Calculated properties

PET-OMAD-S (machine-learned potential) gives ScTa<sub>3</sub>Re<sub>2</sub> [#44] a formation energy of -0.1 eV/atom. PBE gives AgCu<sub>5</sub>I<sub>6</sub> [#6] a formation energy of -0.3 eV/atom. PBE+D3(BJ) gives Sb<sub>2</sub>Se<sub>2</sub>Te [#166] a formation energy of -0.2 eV/atom. PBEsol+D3(BJ) gives AlInGaAs3 [P1] (remark: doubtful: it includes the strain energy of another functional's geometry) a formation energy of -0.3 eV/atom. PBE+D3(BJ) predicts that a freestanding sheet of In<sub>2</sub>GaS<sub>4</sub> [#156] (layer number N = 1) has a formation energy of -0.6 eV/atom. SevenNet-0 (machine-learned potential) gives spinel cadmium aluminate [#227] a formation energy of -2.5 eV/atom. In the lab, CdAl2O4 (Fd-3m) shows a formation enthalpy of -1917 kJ/mol (298 K, Kubaschewski's thermochemical tables). PW91 gives Ba<sub>3</sub>PbS<sub>2</sub>O<sub>10</sub> [#8] a formation energy of -2.1 eV/atom. PET-MAD-S 1.6 (machine-learned potential) predicts that In<sub>3</sub>GaAs<sub>2</sub>Sb<sub>2</sub> [#25] has a formation energy of -0.3 eV/atom. r2SCAN gives TlGaTe2 [I4/mcm] a formation energy of -0.5 eV/atom. PBEsol gives Na<sub>2</sub>Li<sub>2</sub>Ta<sub>3</sub>NbO<sub>12</sub> [#146] a formation energy of -2.7 eV/atom. rev-vdW-DF2 gives CoIrCl<sub>6</sub> [#5] a formation energy of -0.7 eV/atom. optB88-vdW predicts that Hf3Zr2N5 [C2/m] has a formation energy of -2.1 eV/atom. r²SCAN+rVV10 predicts that rutile hafnium oxide [#136] has a formation energy of -3.8 eV/atom. As measured, HfO2 (phase not stated) has a formation enthalpy of -271.1 kcal/mol (298 K). MS2 predicts that Mg<sub>3</sub>NiF<sub>8</sub> [#10] (remark: doubtful: it includes the strain energy of another functional's geometry) has a formation energy of -3.1 eV/atom. PBE predicts that PtS2 [P-3m1] (remark: doubtful: it includes the strain energy of another functional's geometry) has a formation energy of -0.4 eV/atom. In experiments on it, the formation enthalpy is -108.8 kJ/mol. PBEsol predicts that FeSbAs [#31] (remark: doubtful: it includes the strain energy of another functional's geometry) has a formation energy of -0.1 eV/atom. r2SCAN gives Ag<sub>3</sub>Pt [#221] (remark: doubtful: it includes the strain energy of another functional's geometry) a formation energy of 0.0 eV/atom. MACE-MPA-0 (machine-learned potential) gives the tungsten vanadium sulfide WVS4 [No. 12] (remark: doubtful: it includes the strain energy of another functional's geometry) a formation energy of -0.8 eV/atom. MACE-MPA-0 (machine-learned potential) predicts that zirconium titanate [#12] has a formation energy of -3.3 eV/atom. In the lab, ZrTiO4 (alloy, Pbcn) shows a formation enthalpy of -2024 kJ/mol (298.15 K, oxide-melt solution calorimetry). PBE+D3 gives wurtzite AlN [P63mc] (remark: doubtful: it includes the strain energy of another functional's geometry) a formation energy of -1.5 eV/atom. Measurements on AlN (P63mc) find a formation enthalpy of -1.648 eV/atom (298.15 K). r2SCAN predicts that ferroelectric LiNbO3 [R3c] has a formation energy of -2.8 eV/atom. When it is measured, the formation enthalpy is -1338 kJ/mol. LDA gives LaY<sub>5</sub>Nb<sub>2</sub>O<sub>14</sub> [#12] a formation energy of -3.7 eV/atom. r2SCAN gives PtNiSi<sub>2</sub> [#26] a formation energy of -0.6 eV/atom. PBE predicts that MgZnSiO<sub>4</sub> [#74] has a formation energy of -2.3 eV/atom. BLYP gives covellite copper(II) sulfide [#194] a formation energy of -0.2 eV/atom. Experimentally, it has a formation enthalpy of -53 kJ/mol (hexagonal). rSCAN predicts that Ta<sub>3</sub>Nb<sub>3</sub>AsP<sub>5</sub> [#8] (remark: doubtful: it includes the strain energy of another functional's geometry) has a formation energy of -1.0 eV/atom. AM05 predicts that Cs<sub>2</sub>SnClI<sub>5</sub> [#107] has a formation energy of -1.1 eV/atom. PET-OMat-S (machine-learned potential) gives Be<sub>2</sub>CdZnTe<sub>4</sub> [#8] a formation energy of -0.4 eV/atom. r²SCAN+rVV10 gives TiPtSe<sub>2</sub>Te<sub>2</sub> [#6] (remark: doubtful: it includes the strain energy of another functional's geometry) a formation energy of -0.7 eV/atom. PBE+D3(BJ) predicts that alpha-copper indium diselenide (remark: doubtful: it includes the strain energy of another functional's geometry) has a formation energy of -0.3 eV/atom. As measured, CuInSe2 (I-42d) has a formation enthalpy of -200 kJ/mol. PET-OMAD-S (machine-learned potential) predicts that PtSeTe [P3m1] has a formation energy of -0.4 eV/atom. PBEsol predicts that NaAgPdH<sub>4</sub> [#119] has a formation energy of -0.1 eV/atom.